First-principles data

| compound | space group | experiment | functional | volume per atom [Å³ per atom] |
|---|---|---|---|---|
| Ca5Y2O7 | I4/mmm | - | HSE | 14 |
| Y11Ga20TiO48 | F222 | - | GGA-PBEsol | 11 |
| GaAsO4 | P21/c | GaAsO4 (P3121): volume 13.61 Å³/atom (173 K, diffraction) | r²SCAN+rVV10 | 12 |
| BaMg2Bi2 | R-3m | BaMg2Bi2 (P-3m1): volume 33.63 Å³/atom (diffraction) | HSE06+D3 | 32 |
| Sc₆Pd₆CuAl₁₆ | Fm3̄m | - | r²SCAN | 17 |
| ordered InSb₀.₂₅As₀.₇₅ | Pmn2₁ | - | HSE | 30 |
| LaY₂N₃ | P4/nmm | - | r²SCAN | 16 |
| Cs₂BeO₂ | I4/mmm | - | r²SCAN | 24 |